Computed values

At the r²SCAN level, orthorhombic Au$_{3}$Cu$_{2}$ (space group Immm) shows a density of states within about 0.2 eV of the Fermi energy of 0.262 states/eV per atom.
At the PBEsol level, tetragonal Zr$_{2}$PdBi$_{3}$ (space group P$\bar{4}$m2) (constrained to the Zr$_{2}$PdSb$_{3}$ lattice) shows a softest optical mode frequency at q = 0 (negative if unstable) of 58.68 cm-1.
At the PBEsol level, Cd5SSe2Te2 (space group R3m) shows a volume of 24 Å³ per atom.
At the AM05 level, tetragonal Pd$_{2}$Au$_{2}$Al (space group I4/mmm) shows a volume of 15 Å³ per atom.
At the PBEsol level, orthorhombic Lu$_{4}$PdPt$_{3}$P$_{4}$ (space group Fmm2) shows a volume of 18 Å³ per atom.
At the r²SCAN level, tetragonal Ti$_{3}$Si$_{3}$Mo$_{2}$Ru$_{4}$ (space group I4/mmm) shows a density of states within about 0.4 eV of the Fermi energy of 0.505 states/eV per atom, a max. Γ phonon freq. (computed cell) of 405.0 cm-1 and a mixing energy relative to Ti$_{3}$MoRu$_{2}$ and Si$_{3}$MoRu$_{2}$ in the P4/mmm structure of -175.1 meV per atom.
According to rSCAN, wurtzite BP (space group P63mc) has a calculated E$_{g}$ (direct) of 2.910 eV. As measured, BP (F-43m) has a smallest direct gap of 4.25 eV (film, photo- and electroreflectance).
At the PBEsol level, bcc elemental tantalum (+2.25% shear deformation between [110] and [001]) shows an electron-phonon mass enhancement parameter λ of 0.967 and a conduction-electron mean free path at room temperature of 3.589 nm. Measurements on unstrained Ta (Im-3m) find an electron–phonon coupling constant of 0.69 (tunnelling).
According to r²SCAN+SOC, tetragonal Co$_{5}$Al$_{2}$In (space group I4/mmm) has a density of states within about 0.4 eV of the Fermi energy of 0.482 states/eV per atom, a largest local spin magnetic moment μ$_{spin}$ of 2.166 μB and a largest single-atom μ$_{orb}$ (magnitude) of 0.071 μB.
At the PBEsol level, trigonal RbCsPtC$_{2}$ (space group P3m1) shows a softest optical mode frequency at q = 0 (negative if unstable) of 31.47 cm-1.
According to r²SCAN, FeNi2CuN (space group P4/mmm) has a volume of 10 Å³ per atom.
At the BLYP level, tetragonal NbSiBi (space group P4/nmm) shows a calculated band-gap energy of 0.0 eV.